Calculated properties

* CsCl-type TiNi: r2SCAN+rVV10 volume 13.2 A^3/atom [measured: TiNi (P21/m): volume = 13.68 Å³/atom (diffraction)]
* Ga4SnSe7 [Pc, monoclinic]: DFT (PBE) calculated smallest direct gap 1.61 eV [measured: band gap = 2.55 eV (monoclinic, single crystal)]
* Ba2YCu3O7 [Pmmm]: BEEF-vdW single-crystal elastic constant C33 129 GPa, single-crystal elastic constant C44 46.6 GPa, single-crystal elastic constant C66 79.3 GPa
* beta-NbPt3: r2SCANh a-axis length 4.879 Å, lattice parameter b 5.554 Å, lattice parameter c 9.320 Å, ∠(a, c) 100.71 deg [measured: b = 5.537 Å (on the paper's own axes)]